First-principles data

formula; symmetry; case; functional; cell volume per atom [Å^3/atom]; experiment
titanium(IV) oxide (anatase); -; (001) plane strained biaxially by +1.2%; MACE-MPA-0 (machine-learned potential); 12; unstrained TiO2 (I41/amd): volume 12.01 Å³/atom (diffraction)
Ta2VSi6; C222; -; DFT-PBEsol; 14; -
CsCl-type cobalt monoaluminide; -; -; PET-OMat-S (machine-learned potential); 12; -
Li2TaNbO6; Fm-3m, cubic; 7.5 GPa; DFT-PBEsol; 12; -